According to GW (G₀W₀@PBEsol), beta-H₂CdO₂ has a calculated band gap of 3.33 eV. When H2CdO2 (P-3m1) is measured, the band gap is 4.45 eV (nanostructure, 40 nm, optical absorption).

At the GGA-PBE level, Al₂MoTi₃N₂ (space group P3m1) shows a calculated band gap of 0.00 eV.

At the LDA level, vacancy-ordered double perovskite Cs₂TeCl₆ shows a calculated band gap of 2.48 eV. Experimentally, it has an optical gap of 3.15 eV (powder, 300 K, UV-vis absorption).

According to GW (G₀W₀@PBE), rutile SnO2 (space group P42/mnm) (at 6 GPa) has a calculated band gap of 2.81 eV. Measurements on SnO2 (P42/mnm) at ambient pressure find a band gap of 3.5 eV (approximate).